{"compound": "Co3Sn2S2", "space_group": "R-3m", "system": "biaxial ε∥ = -1%, (0001) plane", "method": "DFT-PBE", "unit-cell edge length a [Å]": 5.334, "lattice constant c [Å]": 13.24, "ρ [g cm⁻³]": 7.300, "mean nearest-neighbour (NN) spacing [Å]": 2.312, "shortest Sn–neighbor distance in the first coordination shell [Å]": 2.667, "maximum first-shell Sn–neighbour separation r_max [Å]": 2.893, "observed": "unstrained Co3Sn2S2 (R-3m): a = 5.366, c = 13.173 Å (powder X-ray diffraction); unstrained Co3Sn2S2 (rhombohedral, R-3m): density = 7.29 g/cm³ (123 K, calculated from X-ray cell)"}
{"compound": "NdFe5Ga7", "space_group": "Imm2", "method": "DFT-PBE", "unit-cell edge length a [Å]": 5.073, "cell length b [Å]": 8.752, "lattice constant c [Å]": 8.738}
{"compound": "Sc2TaNbN4", "space_group": "P-6m2", "method": "DFT-PBE", "unit-cell edge length a [Å]": 3.078, "lattice constant c [Å]": 10.62, "ρ [g cm⁻³]": 7.999, "mean nearest-neighbour (NN) spacing [Å]": 2.217}
{"compound": "Ti3NiSi4", "space_group": "Pm", "system": "biaxial ε∥ = +2.25%, (001) plane", "method": "DFT-PBEsol", "unit-cell edge length a [Å]": 5.051, "cell length b [Å]": 3.958, "lattice constant c [Å]": 5.728, "ρ [g cm⁻³]": 4.720, "mean nearest-neighbour (NN) spacing [Å]": 2.451, "shortest Ni–neighbor distance in the first coordination shell [Å]": 2.303}
{"compound": "ordered SnSe0.5Te0.5", "space_group": "P4/mmm", "system": "pressurized to 1.5 GPa", "method": "DFT-r2SCAN", "unit-cell edge length a [Å]": 4.348, "lattice constant c [Å]": 6.149, "ρ [g cm⁻³]": 6.341, "mean nearest-neighbour (NN) spacing [Å]": 3.075, "average distance from the Sn site to its 6 nearest neighbors [Å]": 3.075}
{"compound": "WMoO5", "space_group": "Amm2", "system": "-1.5% biaxial strain in the (100) plane", "method": "DFT-PBE", "unit-cell edge length a [Å]": 3.818, "cell length b [Å]": 3.721, "lattice constant c [Å]": 12.88, "ρ [g cm⁻³]": 6.530, "mean nearest-neighbour (NN) spacing [Å]": 1.894, "shortest Mo–neighbor distance in the first coordination shell [Å]": 1.872}
{"compound": "SrPdGa3", "space_group": "Cmcm", "system": "+2% axial strain in the [100] direction", "method": "DFT-r2SCAN", "unit-cell edge length a [Å]": 6.558, "cell length b [Å]": 10.38, "lattice constant c [Å]": 5.968, "ρ [g cm⁻³]": 6.595, "mean nearest-neighbour (NN) spacing [Å]": 2.674, "shortest Pd–neighbor distance in the first coordination shell [Å]": 2.522}
{"compound": "BiScSeTe2", "system": "freestanding sheet, uniaxial strain of +2.4% parallel to the shortest primitive vector", "method": "DFT-PBEsol", "unit-cell edge length a [Å]": 4.180, "cell length b [Å]": 7.154, "mean nearest-neighbour (NN) spacing [Å]": 2.871, "thickness d from the bottommost to the topmost atom [Å]": 6.975, "shortest Te–neighbor distance in the first coordination shell [Å]": 2.878, "maximum first-shell Te–neighbour separation r_max [Å]": 2.967}
{"compound": "NiFe", "space_group": "Pmmn", "system": "-1% biaxial strain in the (001) plane", "method": "DFT-PBEsol", "unit-cell edge length a [Å]": 2.479, "cell length b [Å]": 3.368, "lattice constant c [Å]": 5.120, "ρ [g cm⁻³]": 8.897, "mean nearest-neighbour (NN) spacing [Å]": 2.423, "shortest Fe–neighbor distance in the first coordination shell [Å]": 2.423, "observed": "unstrained NiFe (tetrataenite, P4/mmm): density = 8.275 g/cm³ (calculated from cell)"}
{"compound": "MoReSe4", "space_group": "P-6m2", "method": "rev-vdW-DF2", "unit-cell edge length a [Å]": 3.305, "lattice constant c [Å]": 12.85, "ρ [g cm⁻³]": 8.167, "mean nearest-neighbour (NN) spacing [Å]": 2.537, "shortest Se–neighbor distance in the first coordination shell [Å]": 2.532, "maximum first-shell Se–neighbour separation r_max [Å]": 2.542}
{"compound": "Ti2CSi", "space_group": "R-3m", "system": "biaxial ε∥ = +1.6%, (0001) plane", "method": "DFT-PBEsol", "unit-cell edge length a [Å]": 3.075, "lattice constant c [Å]": 19.11, "ρ [g cm⁻³]": 4.325, "mean nearest-neighbour (NN) spacing [Å]": 2.262, "shortest Si–neighbor distance in the first coordination shell [Å]": 2.699, "maximum first-shell Si–neighbour separation r_max [Å]": 3.075}
{"compound": "NaNbS2", "space_group": "P63/mmc", "system": "biaxial ε∥ = -2.25%, (0001) plane", "method": "DFT-PBE", "unit-cell edge length a [Å]": 3.346, "lattice constant c [Å]": 14.36, "ρ [g cm⁻³]": 4.294, "mean nearest-neighbour (NN) spacing [Å]": 2.567, "shortest Na–neighbor distance in the first coordination shell [Å]": 2.793, "maximum first-shell Na–neighbour separation r_max [Å]": 2.793, "observed": "unstrained NaNbS2 (P63/mmc): a = 3.366, c = 14.52 Å (diffraction)"}
{"compound": "Ta8CN7", "space_group": "Pm", "system": "-3% axial strain in the [100] direction", "method": "DFT-r2SCAN", "unit-cell edge length a [Å]": 5.449, "cell length b [Å]": 6.551, "lattice constant c [Å]": 5.785, "ρ [g cm⁻³]": 12.52, "mean nearest-neighbour (NN) spacing [Å]": 2.036, "shortest N–neighbor distance in the first coordination shell [Å]": 1.986}
{"compound": "CdHgSe2", "space_group": "P3m1", "system": "+1% biaxial strain in the (0001) plane", "method": "DFT-r2SCAN", "unit-cell edge length a [Å]": 4.406, "lattice constant c [Å]": 7.053, "ρ [g cm⁻³]": 6.594, "mean nearest-neighbour (NN) spacing [Å]": 2.677, "shortest Se–neighbor distance in the first coordination shell [Å]": 2.671, "maximum first-shell Se–neighbour separation r_max [Å]": 2.694}
{"compound": "Sr3ZrTi2O9", "space_group": "P-3m1", "system": "biaxial ε∥ = -0.75%, (11-20) plane", "method": "DFT-PBEsol", "unit-cell edge length a [Å]": 5.590, "lattice constant c [Å]": 6.846, "ρ [g cm⁻³]": 5.289, "mean nearest-neighbour (NN) spacing [Å]": 2.109, "shortest Sr–neighbor distance in the first coordination shell [Å]": 2.747, "maximum first-shell Sr–neighbour separation r_max [Å]": 2.866}
{"compound": "MgSn2CdS4", "space_group": "Cmmm", "system": "at 2 GPa", "method": "DFT-r2SCAN", "unit-cell edge length a [Å]": 7.848, "cell length b [Å]": 11.05, "lattice constant c [Å]": 3.905, "ρ [g cm⁻³]": 4.926, "mean nearest-neighbour (NN) spacing [Å]": 2.733, "shortest Sn–neighbor distance in the first coordination shell [Å]": 2.764}
{"compound": "LiC", "space_group": "Immm", "system": "biaxial ε∥ = -2.25%, (100) plane", "method": "DFT-PBE", "unit-cell edge length a [Å]": 3.654, "cell length b [Å]": 4.720, "lattice constant c [Å]": 5.246, "ρ [g cm⁻³]": 1.391, "mean nearest-neighbour (NN) spacing [Å]": 1.700, "shortest Li–neighbor distance in the first coordination shell [Å]": 2.144, "observed": "LiC (Immm): a = 3.656, b = 4.834, c = 5.442 Å (single crystal, powder X-ray diffraction, on the paper's own axes); unstrained LiC (orthorhombic, Immm): density = 1.3 g/cm³"}
{"compound": "ordered PtGe0.5Si0.5", "space_group": "Pmc21", "method": "DFT-PBEsol", "unit-cell edge length a [Å]": 3.652, "cell length b [Å]": 6.030, "lattice constant c [Å]": 5.661, "ρ [g cm⁻³]": 13.07, "mean nearest-neighbour (NN) spacing [Å]": 2.441, "shortest Pt–neighbor distance in the first coordination shell [Å]": 2.404}
{"compound": "ordered Hf0.5Zr0.5O2", "space_group": "Cmmm", "system": "biaxial ε∥ = +1.5%, (001) plane", "method": "DFT-PBEsol", "unit-cell edge length a [Å]": 6.930, "cell length b [Å]": 6.945, "lattice constant c [Å]": 3.191, "ρ [g cm⁻³]": 7.218, "mean nearest-neighbour (NN) spacing [Å]": 2.091, "shortest Hf–neighbor distance in the first coordination shell [Å]": 2.085}
{"compound": "Pt2Si", "space_group": "P63/mmc", "system": "at 6 GPa", "method": "DFT-r2SCAN", "unit-cell edge length a [Å]": 4.034, "lattice constant c [Å]": 6.181, "ρ [g cm⁻³]": 15.95, "mean nearest-neighbour (NN) spacing [Å]": 2.484, "average first-shell bond length around the Pt site [Å]": 2.786, "observed": "Pt2Si (α, ZrH2 type, I4/mmm) at ambient pressure: density = 15.196 g/cm³ (at 34 at.% Si, X-ray density)"}
{"compound": "W3MoSe6Te2", "space_group": "Pmm2", "method": "PBE+D3(BJ)", "unit-cell edge length a [Å]": 3.336, "cell length b [Å]": 13.09, "lattice constant c [Å]": 5.769, "ρ [g cm⁻³]": 9.074, "mean nearest-neighbour (NN) spacing [Å]": 2.565, "shortest W–neighbor distance in the first coordination shell [Å]": 2.530}
{"compound": "La2PbSnO6", "space_group": "R-3", "system": "biaxial ε∥ = +2%, (0001) plane", "method": "DFT-PBEsol", "unit-cell edge length a [Å]": 6.276, "lattice constant c [Å]": 14.35, "ρ [g cm⁻³]": 7.124, "mean nearest-neighbour (NN) spacing [Å]": 2.203, "shortest Sn–neighbor distance in the first coordination shell [Å]": 2.101, "maximum first-shell Sn–neighbour separation r_max [Å]": 2.101}
{"compound": "InCuS", "space_group": "Cmme", "method": "DFT (LDA)", "unit-cell edge length a [Å]": 5.653, "cell length b [Å]": 10.02, "lattice constant c [Å]": 5.259, "ρ [g cm⁻³]": 4.694, "mean nearest-neighbour (NN) spacing [Å]": 2.305}
{"compound": "ordered Hf0.5Zr0.5Cl4", "space_group": "P2", "system": "biaxial ε∥ = +1.5%, (001) plane", "method": "r2SCAN+D3(BJ)", "unit-cell edge length a [Å]": 6.287, "cell length b [Å]": 7.444, "lattice constant c [Å]": 6.284, "ρ [g cm⁻³]": 3.314, "mean nearest-neighbour (NN) spacing [Å]": 2.383, "shortest Hf–neighbor distance in the first coordination shell [Å]": 2.302}